Simulation summary

Task: estimate the PBE result for Sc3BSn (space group Pm-3m) (+2% uniaxial strain along [111]).
Answer: frequency of the lowest Γ-point optical mode (negative values denote imaginary frequencies) 113.6 cm^-1

Q: What does rSCAN give for a sheet of Mo2Te3S (remark: doubtful)?
A: The E_vac − E_VBM is 5.42 eV.

Task: estimate the GFN1-xTB (tight binding) result for fcc tin.
Answer: atomic volume 20.1 Å3/atom
When Sn (I41/amd) is measured, the volume is 27.06 Å³/atom (298 K, diffraction).

Q: What does PBE give for a sheet of YZrCl2 (+3.6% in-plane biaxial strain) (remark: doubtful)?
A: The work function is 4.79 eV.

Task: estimate the PBE result for orthorhombic In6AlGaS8 (space group No. 38) ((010)-plane biaxial strain: +2.4%).
Answer: atomic volume 27.9 Å3/atom

Q: What does revPBE give for cubic Zr3Ag (space group No. 221)?
A: The electronic density of states near the Fermi level (within about 0.2 eV) is 1.406 states/eV per atom and the average Fermi velocity is 2.613 10⁵ m/s.

Task: estimate the PET-OMat-S (machine-learned potential) result for monoclinic CdMnSe2 (space group No. 8) ((010)-plane biaxial strain: +0.8%).
Answer: strain energy per atom 0.685 meV per atom and mean in-plane stress (negative in compression) 0.499 GPa

Task: estimate the vdW-DF-C09 result for In3GaSb2As2 (space group R3m).
Answer: ΔH_f -0.11 eV per atom

Task: estimate the r2SCAN result for monoclinic TaPO (space group No. 14).
Answer: average of the 4 shortest interatomic distances from the P site 2.575 angstrom

Q: What does SevenNet-l3i5 (machine-learned potential) give for Mg2SnGeO6 (space group R3)?
A: The atomic volume is 10.7 Å3/atom.

Task: estimate the PET-OMat-S (machine-learned potential) result for trigonal TiTaNbC3 (space group No. 164) (P-3m1 site ordering, fraction of unlike pairs = 0%).
Answer: ΔH_f -0.71 eV per atom

Q: What does MACE-MPA-0+D3(BJ) (machine-learned potential) give for MgCdZn2O4 (space group Amm2) (+2.4% biaxial strain in the (001) plane)?
A: The strain energy per atom is 7.476 meV per atom and the mean in-plane stress (negative in compression) is 3.628 GPa.